Computed values

L10 iron platinum (P4/mmm)
functional: RPA@PBEsol
remark: doubtful: it includes the strain energy of another functional's geometry
enthalpy of formation: -0.33 eV per atom
expt.: formation enthalpy = -45.9 kJ/mol (give or take 0.02)

Ga7P2Sb5 (R3m)
functional: r2SCAN
enthalpy of formation: -0.25 eV per atom

Zn7Se6Te (Imm2)
functional: r2SCAN+D3(BJ)-ATM
enthalpy of formation: -0.78 eV per atom

Hf3SiC (Cmcm)
functional: PBEsol
enthalpy of formation: -0.86 eV per atom

Au2HgPbTe4 (I-42m)
functional: r2SCAN+SOC
enthalpy of formation: -0.10 eV per atom

ZrTiClF5 (I4mm)
functional: PBEsol
remark: not the ground state
enthalpy of formation: -3.08 eV per atom

Cd3Al3Sb2AsSe3 (Cm)
functional: rSCAN
remark: doubtful: it includes the strain energy of another functional's geometry
enthalpy of formation: -0.59 eV per atom

CsKPdSi2 (cesium potassium palladium silicide) (P-6m2)
functional: MACE-MPA-0 (machine-learned potential)
enthalpy of formation: 0.08 eV per atom

intermetallic IrCu2 (C2/m)
functional: HSE06
remark: doubtful: it includes the strain energy of another functional's geometry
enthalpy of formation: 0.23 eV per atom

K3H2F (Immm)
functional: LDA
remark: doubtful: it includes the strain energy of another functional's geometry
enthalpy of formation: -1.17 eV per atom

Pb4ZnS4Se (R3m)
functional: MACE-MPA-0 (machine-learned potential)
enthalpy of formation: -0.43 eV per atom

Ba2SrO3 (barium strontium oxide) (P-3m1)
functional: PBEsol
enthalpy of formation: -2.69 eV per atom